Computed values

r2SCAN run on Sb3 Sn1 Ti12 (#47), (111) surface plane finished: work function = 3.73 eV
r2SCAN run on Ru7B3 (P63mc), interstitial C finished: binding energy of one added C atom = -2.12 eV, volume that one added C atom takes up = 7.0 Å³, change of the cell's net moment with one C atom added = 0.00 μB
HSE06 run on Fe8PtGa7Te8O48 (P312) (remark: the magnetic order is undecided) finished: largest atomic moment = 4.13 μB, magnetisation = 0.02 T
r2SCAN+rVV10 run on Ag1 Bi1 F4 (#123) finished: volume = 14.9 Å³ per atom
r2SCAN run on C24 Mo24 Se1 V24 (#157), treated as non-magnetic finished: formation energy = -0.32 eV per atom
r2SCAN run on Al1 Li1 Pd2 (#225), (110) surface plane finished: surface energy = 1.29 J/m²
r2SCAN run on Ag2BeSnSe4 (I-4) finished: bulk modulus = 56 GPa
r2SCAN+rVV10 run on C6 Fe1 N6 Sn2 (#147) finished: formation energy = 0.21 eV per atom
r2SCAN run on Ag8Mg3Ga4WF28 (Pm) finished: largest atomic moment = 1.39 μB, magnetisation = 0.00 T, lead of parallel spins over the best other order = -22 meV per magnetic atom
r2SCAN+rVV10 run on Ca2 Pd1 Zn2 (#71), (011) surface plane finished: work function = 2.82 eV
r2SCAN+rVV10 run on Al1 Cu1 Se4 Zn2 (#82), (103) surface plane finished: surface energy = 0.69 J/m²
r2SCAN+rVV10 run on Al1 Ca1 Ga1 Se4 (#125), (310) surface plane finished: surface energy = 0.47 J/m²
r2SCAN+rVV10 run on FeHfI6 (P-31c) (remark: the magnetic order is undecided) finished: largest atomic moment = 3.53 μB, magnetisation = 0.00 T
r2SCAN+rVV10 run on Cd24 Hg7 Ru1 Te32 (#215) finished: bulk modulus = 43 GPa
G₀W₀@r2SCAN run on Ag2CdSiS4 (Pmn21), atoms: as cut finished: calculated band gap by G0W0 = 2.37 eV [experiment: band gap = 2.56 eV (powder, diffuse reflectance)]
r2SCAN+rVV10 run on Rb2Ba6Sb5HO (I4/mcm), (110) surface finished: surface energy = 0.64 J/m²
r2SCAN run on Ag1 S4 Tl1 Zn2 (#121) finished: bulk modulus = 66 GPa
r2SCAN run on Ca6 Hf1 O8 (#225) finished: density = 4.21 g/cm³, energy above competing phases = 12 meV/atom, cohesive energy = 6.13 eV/atom
HSE06 run on F4 Hg1 Rb2 (#139) finished: strongest infrared line in HSE06 = 347 cm⁻¹, strength of the strongest infrared line in HSE06 = 383 km/mol per formula unit, strength per volume of all the infrared lines in HSE06 = 8.45 km/mol per Å³, share of the strongest infrared line in the strength of all, in HSE06 = 31 %, highest vibration at Γ, without the longitudinal shift, in HSE06 = 347 cm⁻¹
PBE0 run on Ba1 O6 Sn1 Sr1 Zr1 (#216) finished: volume = 14.0 Å³ per atom
r2SCAN run on Bi17 Fe1 O36 Y6 (#1), (1-10) surface plane finished: surface energy = 0.43 J/m²
LDA run on Pd6 Sc1 Si4 (#187) finished: formation energy = -0.85 eV per atom
HSE06 run on Cr1 Cu1 O6 Te1 (#102) finished: bulk modulus in HSE06 = 213 GPa, shear modulus in HSE06 = 114 GPa, Young's modulus in HSE06 = 290 GPa
r2SCAN run on Hf5N4 (R-3m), dilute Nb solute finished: heat of solution of Nb = 0.12 eV, heat of solution of Nb at saturation = 0.12 eV, change of volume by one atom of Nb = -2.2 Å³